Simulation summary

r²SCAN gives LaGe5 in Immm, orthorhombic (+2.25% biaxial strain in the (100) plane) a lattice constant a of 3.923 Å, a lattice constant b of 6.475 Å, a lattice constant c of 10.30 Å, a density of 6.371 g/cm³, a mean distance to the nearest neighbour of 2.717 Å and a shortest distance from La to its first shell of neighbours of 3.237 Å. When LaGe5 (Immm) is measured, a = 4.029, b = 6.307, c = 9.978 Å (single crystal, single-crystal X-ray diffraction, on the paper's own axes).
r²SCAN gives ZnCdSn2P2As2 in C2, monoclinic (+1% uniaxial strain along [001]) a lowest optical phonon at the zone centre (negative if imaginary) of 62.01 cm⁻¹.
HSE03 gives CaMgZn2Al in I-4m2 a density of states within about 0.2 eV of the Fermi level of 0.428 states/eV per atom.
r2SCAN+SOC gives Ta2V2CN in Imm2, orthorhombic an energy of formation of -0.65 eV per atom.
optPBE-vdW gives KNaOsO4 in I-4 a mean electron mass of 2.84 electron masses.
HSEsol gives gallium(III) oxide in R3m, rhombohedral (remark: doubtful: it includes the strain energy of another functional's geometry) an energy relative to the C2/m structure of 87.12 meV/atom.
HISS gives Zr3P4 in I-43d, cubic a density of states within about 0.4 eV of the Fermi level of 0.106 states/eV per atom.
GGA-PBEsol gives Ti3Mo in Immm, orthorhombic a resistivity at 300 K of 48.4 μΩ cm.
DD-RSH-CAM predicts that rutile stannic oxide has a theoretical band gap of 4.28 eV. As measured, it has a band gap of 3.54 eV.
LDA gives Cu in Fm-3m a density of states within about 0.2 eV of the Fermi level of 0.289 states/eV per atom and a mean Fermi velocity of 11.08 10⁵ m/s.
HSE gives aluminium phosphate in P21, monoclinic (-1.2% biaxial strain in the (001) plane) a theoretical smallest direct gap of 7.403 eV, an energy relative to the unstrained cell of 0.464 meV/atom and a mean in-plane stress, positive in tension of -0.365 GPa.
r2SCAN+rVV10 gives CsAuCaTe2 in Cmme an energy of formation of -1.14 eV per atom.